Computed values

DFT-HSE06 predicts that cubic SrTiO₃ (Pm-3m, no. 221) ((001) plane strained biaxially by +4.5%) has a calculated direct gap Eg,dir of 3.516 eV. In the lab, unstrained SrTiO3 (perovskite, Pm-3m) shows a smallest direct gap of 3.75 eV (ellipsometry).

PBE0@PBE predicts that Ga3AlP4 (Pmm2) (+2.25% shear strain between [100] and [010]) has a calculated direct gap Eg,dir of 2.882 eV.

r2SCAN+D3(BJ)-ATM predicts that HfSiO₄ (P-6m2, no. 187) ((10-10) plane strained biaxially by +1%) has a calculated direct gap Eg,dir of 5.283 eV.

WC predicts that Ba₂LaTaO₆ (R-3, no. 148) has a calculated direct gap Eg,dir of 3.828 eV.